We ran GW (G0W0 from r2SCAN) on ordered Hg0.5Cd0.5Te (R3m) and found that its calculated electronic band gap is 0.52 eV.

We ran HSE06 on KCaSiO3(OH) (P21) and found that its calculated electronic band gap is 6.19 eV.

When Na5Ni9O16 (P2/m) is calculated with r2SCAN, the calculated electronic band gap is 0.00 eV.

When Sb3AsS6 (Pmc21) is calculated with HSE06, the calculated electronic band gap is 1.44 eV.

When YNiGa (Pnma) is calculated with r2SCAN, the calculated electronic band gap is 0.00 eV.

We ran HSE06 on FeIrO4 (I41md) and found that its calculated electronic band gap is 0.57 eV.

When weberite-type Na2Te2O7 is calculated with DD-r2SCANH with spin-orbit coupling, the calculated electronic band gap is 4.20 eV.

When LiAlGeSe4 (I-4) is calculated with HSE06, the calculated electronic band gap is 2.73 eV.

When InSiSe3 (P-31m) is calculated with GW (G0W0 from r2SCAN), the calculated electronic band gap is 2.25 eV.

When Ba2RhO4 (I4/mmm) is calculated with r2SCAN, the calculated electronic band gap is 0.00 eV.

We ran r2SCAN on Hf3SiO8 (C2) and found that its calculated electronic band gap is 5.16 eV.

We ran r2SCAN on cesium metaphosphate (P21/c) and found that its calculated electronic band gap is 6.08 eV.

When yttrium indium oxide (Pm-3m) is calculated with evGW0, the calculated electronic band gap is 3.52 eV. In experiments on YInO3 (P63cm), the band gap is 3.8 eV (powder, diffuse reflectance edge).

We ran HSE06 with spin-orbit coupling on zinc-blende indium(III) arsenide (F-43m) and found that its calculated electronic band gap is 0.30 eV. In experiments on it, the band gap is 0.36 eV.

We ran evGW0 on ordered Hg0.75Zn0.25S (P-43m) and found that its calculated electronic band gap is 1.02 eV.

We ran HSE06 on thallium gallium telluride (I4/mcm) and found that its calculated electronic band gap is 0.90 eV. Measurements on TlGaTe2 (I4/mcm) find a band gap of 0.84 eV (thermal gap from electrical transport).

When BaSrBiSbO6 (R3) is calculated with HSE06, the calculated electronic band gap is 3.15 eV.

When PbMgO3 (R3c) is calculated with r2SCAN, the calculated electronic band gap is 1.34 eV.

When arsenic(II) sulfide (C2/c) is calculated with an optimally tuned hybrid with spin-orbit coupling, the calculated electronic band gap is 2.82 eV. Measurements on As4S4 (α-realgar, P21/c) find a band gap of 2.4 eV.

We ran r2SCAN on Zr3ON (R-3) and found that its calculated electronic band gap is 0.00 eV.

We ran HSE06 on TeF4 (P212121) and found that its calculated electronic band gap is 5.88 eV.

We ran HSE06 on CsInH4 (I41/amd) and found that its calculated electronic band gap is 4.97 eV.

When rhombohedral sodium niobium oxide (R3c) is calculated with HSE06, the calculated electronic band gap is 4.30 eV. When NaNbO3 (Pbcm) is measured, the band gap is 3.78 eV (295 K, spectroscopic ellipsometry).

We ran r2SCAN+rVV10 on LiVP2Se6 (C2) and found that its calculated electronic band gap is 0.25 eV.

When chalcopyrite CuBSe2 is calculated with HSE06, the calculated electronic band gap is 2.39 eV.

When ordered Mg0.8Hg0.2S (R3m) is calculated with GW (G0W0 from r2SCAN), the calculated electronic band gap is 2.69 eV.

We ran r2SCAN+rVV10 on La4BiTe3 (I4/mmm) and found that its calculated electronic band gap is 0.00 eV.

We ran HSE06 on Ba4P2O (I4/mmm) and found that its calculated electronic band gap is 1.30 eV.

When Ag2CuSbS4 (I-42m) is calculated with HSE06, the calculated electronic band gap is 0.69 eV.

When tantalum(IV) sulfide (P63/mmc) (spin-unpolarized) is calculated with r2SCAN, the calculated electronic band gap is 0.00 eV.

When CuGaTeS (Cc) is calculated with HSE06, the calculated electronic band gap is 1.69 eV.

We ran r2SCAN on La3InO6 (Cmc21) and found that its calculated electronic band gap is 3.29 eV.